Formula	Symmetry	Case	Theory	Remark	Result	observed
Si2CGe	No. 156	(11-20) surface, 8.6 Å thick	r2SCAN meta-GGA	-	work function 4.59 eV	-
full-Heusler Co2FeAl	-	-	DFT (PBE)	-	mean Fermi velocity 6.186 10⁵ m/s; largest spin moment on one atom 2.643 μB	CoFe0.5Al0.5 (Pm-3m): ordered moment = 2.68 μB (film, 10 nm, for Fe, 300 K, XMCD sum rules)
NbTi3O8	No. 65	-	DFT (PBEsol)	-	density of states within about 0.4 eV of the Fermi level 0.485 states/eV per atom	-
zirconium(IV) carbide	-	(001) film, roughly 9 Å in thickness, outermost Zr sites occupied by Ta	DFT (PBE)	-	density of states within about 0.2 eV of the Fermi level 0.198 states/eV per atom	-
MgSc	R-3m	-	r2SCAN meta-GGA	-	density of states within about 0.4 eV of the Fermi level 0.922 states/eV per atom	-
rutile tungsten(IV) oxide	-	(100) surface, 15.0 Å thick	DFT (PBE)	-	density of states within about 0.2 eV of the Fermi level 0.255 states/eV per atom	-
Al2In2BP5	Cm	(010) surface, 3.8 Å film	DFT (PBE)	-	ionization energy 5.67 eV	-
ScCuS2	No. 156	(11-20) surface, 3.8 Å thick	PW91	-	calculated smallest direct gap 1.659 eV	bulk ScCuS2 (P3m1): smallest direct gap = 2.3 eV (optical absorption)
TaNbPdS6	-	sheet	DFT (PBE)	-	calculated band gap 0.00 eV	-
ScTiAl2O6	R3	-	DFT (PBEsol)	-	formation energy -3.11 eV/atom	-
hafnium titanate	No. 119	(100) surface, 7.8 Å thick	LDA+U	-	electron affinity 3.80 eV	-
cadmium(II) telluride	-	neutral Cd-site vacancy (VCd), 32-atom supercell	DFT (PBEsol)	-	mean outward shift of the defect site's first shell of neighbours -0.291 Å; largest shift of a host atom 0.291 Å	-
LaY3N4	No. 65	neutral native Y interstitial (Y_i), supercell size: 32 atoms, reference: pure elements	PET-OMat-S+D3(BJ) (machine-learned potential)	-	formation energy 5.10 eV	-
GeHfO4	No. 216	Ga incorporated on the Hf sublattice (GaHf), 1-in-4 replacement	DFT (PBE)	doubtful: it includes the strain energy of another functional's geometry	substitution energy 7.39 eV	-
Nb2WCrN2	No. 99	(110) surface, 6.5 Å thick	PET-OMat-S (machine-learned potential)	-	surface energy 1.84 J/m2	-
TaSnTe4	No. 10	sheet, 2-layer	rVV10	-	cleavage energy 0.43 J/m2	-
BiSbSTe2	No. 160	sheet, 2-layer	HSE06@PBE	-	calculated smallest direct gap 0.713 eV	-
W2GeSi3	No. 10	neutral Si antisite on the Ge site (SiGe), supercell size: 24 atoms, reference: pure elements	DFT-LDA	doubtful: it includes the strain energy of another functional's geometry	formation energy -0.56 eV	-
KLaSi2O6	Pmn21	-	DFT (PBEsol)	-	formation energy -2.61 eV/atom	-
Si7C3Ge4	No. 160	neutral C-site vacancy (VC) (site 2 of 3), 42-atom supercell	DFT (PBEsol)	-	largest shift of a host atom 1.287 Å	-
ScAgS2	R3m	-	DFT (PBEsol)	-	calculated band gap 1.00 eV	-
AgPbSn	No. 69	(110) surface, 4.9 Å thick	MACE-MPA-0 (machine-learned potential)	-	surface energy 0.39 J/m2	-
Hf2TiC3	No. 71	(001) surface, 14.3 Å thick	DFT (PBEsol)	-	mean distance to the nearest neighbour 2.197 Å; distance between the film's outermost nuclei 12.53 Å; shortest distance between two atoms 2.134 Å	-
HfTiN	No. 31	-	PET-MAD-S 1.6 (machine-learned potential)	-	volume 13.8 Å³/atom	-